wurtzite BeTe (space group P63mc), +0.75% biaxial strain in the (11-20) plane / PET-OMat-S (machine-learned potential) / average volume per atom 23.0 Å³/atom
Pd2PtSn (space group P4/mmm), -3% biaxial strain in the (001) plane / MACE-MPA-0 (machine-learned potential) (remark: without LO-TO splitting) / highest Γ-point phonon frequency 204 cm^-1
Cd5Hg2S6Se (space group Imm2, no. 44), ε_[100] = +2%, uniaxial / r2SCAN meta-GGA / calculated bandgap energy 0.73 eV
HgHfF6 (space group R-3, no. 148) / HSE06 hybrid DFT (remark: without LO-TO splitting) / highest Γ-point phonon frequency 644 cm^-1
In2Ga5As6Sb (space group R3m, no. 160) / HSE06 hybrid DFT / ΔH_f -0.37 eV/atom
CuAl (space group Pm-3m), +2.4% biaxial strain in the (001) plane / HSE06 hybrid DFT / average volume per atom 13.3 Å³/atom [observed: unstrained CuAl (C2/m): volume 14.03 Å³/atom (diffraction)]
SrFe2C2 (space group I4/mmm, no. 139) / DFT (PBEsol) (remark: without LO-TO splitting) / highest Γ-point phonon frequency 624 cm^-1
Hg2MgSeTe2 (space group Cm, no. 8) / r2SCAN+rVV10 / ΔH_f -0.48 eV/atom